Calculated properties

In experiments on CdSe (P63mc), the volume is 28.05 Å³/atom (diffraction). When zincblende cadmium(II) selenide in #216 is calculated with r²SCAN+D3(BJ), the volume is 28 Å³/atom. When Rb2CaHgF6 in Fm-3m is calculated with LDA, the volume is 17 Å³/atom. When Sc$_{5}$Zr$_{3}$Mg$_{6}$ in #38 (Amm2-ordered, unlike-pair fraction 50%) is calculated with r²SCAN, the volume is 23 Å³/atom. We ran LDA on lead orthogermanate (Pb$_{2}$GeO$_{4}$) in #139 and found that its volume is 13 Å³/atom.